GGA-PBEsol predicts that Ta2HfB6 [P6/mmm] (remark: without LO-TO splitting) has a top optical phonon of 843 cm-1.

PET-OMat-S (machine-learned potential) gives CaMgNi4 [F-43m] (remark: without LO-TO splitting) a top optical phonon of 288 cm-1.

PET-OMAD-S (machine-learned potential) gives BaMg₄Ga₂Pb [P4/mmm, #123] (remark: without LO-TO splitting) a top optical phonon of 226 cm-1.

r²SCAN gives Hg2Cd2SeTe3 [Amm2] (remark: without LO-TO splitting) a top optical phonon of 167 cm-1.

r²SCAN+D3(BJ) predicts that CsH₂I [Pmmn, #59] (remark: without LO-TO splitting) has a top optical phonon of 4347 cm-1.

HISS gives Ti₆In₂O [P3̄m1, #164] (remark: without LO-TO splitting) a top optical phonon of 446 cm-1.

GGA-PBEsol predicts that Na₂MoO₂Se₂ [C2/c, #15] (in the Na₂MoO₂S₂ lattice) (remark: without LO-TO splitting) has a top optical phonon of 880 cm-1.

HSE gives Mg₄Pd₃In [P4/mmm, #123] (remark: without LO-TO splitting) a top optical phonon of 286 cm-1.

PET-OMat-S (machine-learned potential) gives TiVMo₂O₆ [R3, #146] (+3.6% biaxial strain parallel to (0001), zero out-of-plane strain) (remark: without LO-TO splitting) a top optical phonon of 558 cm-1.

LDA predicts that TaPt [P4/nmm, #129] (remark: without LO-TO splitting) has a top optical phonon of 183 cm-1.

r²SCAN predicts that Ag5Sn [C2] (-3% biaxial strain in the (100) plane, other dimensions held) (remark: without LO-TO splitting) has a top optical phonon of 184 cm-1.

GGA-PBEsol predicts that nine-layer rhombohedral BaRuO₃ (-3.6% uniaxial strain parallel to [112̄0]) (remark: without LO-TO splitting) has a top optical phonon of 709 cm-1. In experiments on unstrained BaRuO3 (9-layer polytype, R-3m), the highest zone-centre phonon is 625 cm⁻¹ (single crystal, 300 K, Raman scattering).

GGA-PBEsol predicts that Sc₂HfAlN [P4/mmm, #123] (remark: without LO-TO splitting) has a top optical phonon of 572 cm-1.

r²SCAN predicts that AlN [P4₂/mnm, #136] ((110) plane strained biaxially by +2%) (remark: without LO-TO splitting) has a top optical phonon of 806 cm-1. As measured, AlN (F-43m) has a highest zone-centre phonon of 646 cm⁻¹ (film, infrared spectroscopic ellipsometry).

r²SCAN+D3(BJ) gives Zn₅S₄Te [I4̄m2, #119] (remark: without LO-TO splitting) a top optical phonon of 326 cm-1.

HSE gives Sr₂IrO₃ [Immm, #71] (remark: without LO-TO splitting) a top optical phonon of 811 cm-1.

MACE-MPA-0 (machine-learned potential) predicts that Cd2Hg2ZnS5 [I-4m2] (remark: without LO-TO splitting) has a top optical phonon of 271 cm-1.

PET-MAD-S 1.6 (machine-learned potential) predicts that CsRbCd₂Sb₂ [P4mm, #99] (remark: without LO-TO splitting) has a top optical phonon of 136 cm-1.

GAM predicts that InGa₂P₃ [I4̄m2, #119] (pressure: 8 GPa) (remark: without LO-TO splitting) has a top optical phonon of 394 cm-1.

GGA-PBEsol gives Ta₃Mo₃Al₂C₄ [P3m1, #156] (remark: without LO-TO splitting) a top optical phonon of 660 cm-1.

rVV10 gives laitakarite (Bi4Se3) [R-3m] (-4.5% uniaxial strain along [1-100], other dimensions held) (remark: without LO-TO splitting) a top optical phonon of 161 cm-1.

rVV10+SOC gives CsY₂TlSe₄ [P6̄m2, #187] (remark: without LO-TO splitting) a top optical phonon of 218 cm-1.

HSE gives CuAuTe₂ [P3m1, #156] (remark: without LO-TO splitting) a top optical phonon of 175 cm-1.

optPBE-vdW gives RbInAsH [P3m1, #156] (remark: without LO-TO splitting) a top optical phonon of 1322 cm-1.

GGA-PBEsol gives CuSn₄ [Ccce, #68] (uniaxially strained by +2% along [010], zero transverse strain) (remark: without LO-TO splitting) a top optical phonon of 151 cm-1.

PET-MAD-S 1.6 (machine-learned potential) gives LiK2BiI6 [R3] (remark: without LO-TO splitting) a top optical phonon of 230 cm-1.

GGA-PBEsol predicts that BaIrAs₂ [R3̄m, #166] (remark: without LO-TO splitting) has a top optical phonon of 203 cm-1.

SevenNet-l3i5 (machine-learned potential) predicts that Ca₂La₄Sn₂ON [I4/mmm, #139] (remark: without LO-TO splitting) has a top optical phonon of 313 cm-1.

GGA-PBEsol gives Nb₂Ti₃Mn [R3̄m, #166] (remark: without LO-TO splitting) a top optical phonon of 361 cm-1.

GGA-PBEsol predicts that NaLuO2 [P63/mmc] (remark: without LO-TO splitting) has a top optical phonon of 505 cm-1.

GGA-PBEsol predicts that MgTlO₆I [P312, #149] (pressure: 16 GPa) (remark: without LO-TO splitting) has a top optical phonon of 759 cm-1.

PET-OMat-S (machine-learned potential) predicts that TiV2TaC4 [R3m] (remark: without LO-TO splitting) has a top optical phonon of 695 cm-1.